* monoclinic BeZnCd₄Te₆ (Cm): HSE06 (remark: without LO-TO splitting) ω_max(Γ) 415 cm-1
* W5Ag (Cmmm), +2% biaxial strain in the (001) plane, other dimensions held: PBEsol (remark: without LO-TO splitting) ω_max(Γ) 191 cm-1
* trigonal TiHg₂Cu₃ (P3̄m1): PET-OMat-S (machine-learned potential) (remark: without LO-TO splitting) ω_max(Γ) 191 cm-1
* tetragonal ZrGeO₄ (I4₁/amd): PBEsol (remark: without LO-TO splitting) ω_max(Γ) 882 cm-1; vs experiment: ZrGeO4 (I41/a): highest zone-centre phonon 802 cm⁻¹ (powder, Raman spectroscopy)
* tetragonal BaEu₄Y (P4/mmm), in the BaEu₄Ca lattice: r2SCAN (remark: without LO-TO splitting) ω_max(Γ) 93 cm-1
* rhombohedral TlScF₆ (R3̄): r2SCAN (remark: doubtful: it relaxed to a cell whose proportions differ from the given one's by over 8%; without LO-TO splitting) ω_max(Γ) 581 cm-1
* orthorhombic LaNiIn₂Si (Imm2), in the LaPdIn₂Si lattice: HSE06 (remark: without LO-TO splitting) ω_max(Γ) 305 cm-1
* cubic Ni₃In (Pm3̄m): rVV10 (remark: without LO-TO splitting) ω_max(Γ) 242 cm-1
* trigonal Hf₂NbC₃ (P3̄m1), uniaxial strain ∥ [0001]: -0.8%: r2SCAN (remark: without LO-TO splitting) ω_max(Γ) 656 cm-1
* trigonal HfZr₂GeC₄ (P3m1): PET-OMAD-S (machine-learned potential) (remark: without LO-TO splitting) ω_max(Γ) 664 cm-1
* tetragonal ordered Si₀.₅Ge₀.₁Sn₀.₄ (I4̄m2): r2SCAN (remark: without LO-TO splitting) ω_max(Γ) 368 cm-1
* Ba2LaRuO6 (R-3), +2% uniaxial strain along [0001]: r2SCAN (remark: not the ground state; without LO-TO splitting) ω_max(Γ) 739 cm-1
* Cr2InB2 (Cmmm), +4.5% uniaxial strain along [010]: r2SCAN (remark: without LO-TO splitting) ω_max(Γ) 910 cm-1
* orthorhombic CdB₂O₄ (Cccm), uniaxial strain ∥ [100]: +0.8%: r2SCAN (remark: without LO-TO splitting) ω_max(Γ) 1219 cm-1
* tetragonal ScSnTe (P4/nmm), +1% (001) biaxial strain, out-of-plane dimension fixed: LDA (remark: without LO-TO splitting) ω_max(Γ) 197 cm-1
* orthorhombic Si₇C (Amm2), in the Ge₇C lattice: GFN1-xTB (tight binding) (remark: without LO-TO splitting) ω_max(Γ) 434 cm-1
* LiNi7 (Fm-3m): PET-OMat-S (machine-learned potential) (remark: without LO-TO splitting) ω_max(Γ) 477 cm-1
* rhombohedral ZnLaAg₂ (R3̄m): HSE06 (remark: without LO-TO splitting) ω_max(Γ) 145 cm-1
* orthorhombic TiCrMo (Imma): HSE06 (remark: without LO-TO splitting) ω_max(Γ) 387 cm-1
* Li2GeSe3 (Imm2), +2% biaxial strain in the (001) plane: r2SCAN (remark: without LO-TO splitting) ω_max(Γ) 354 cm-1
* rhombohedral LiRhS₂ (R3̄m): PET-MAD-S 1.6 (machine-learned potential) (remark: without LO-TO splitting) ω_max(Γ) 326 cm-1
* Al3P2As (P3m1): PET-OMat-S (machine-learned potential) (remark: without LO-TO splitting) ω_max(Γ) 427 cm-1
* monoclinic Ca₂Zr₃O₈ (C2/m): r2SCAN (remark: without LO-TO splitting) ω_max(Γ) 644 cm-1
* trigonal Ba₃FeBi₂O₉ (P3̄m1), under 1.5 GPa pressure: PET-OMat-S (machine-learned potential) (remark: without LO-TO splitting) ω_max(Γ) 616 cm-1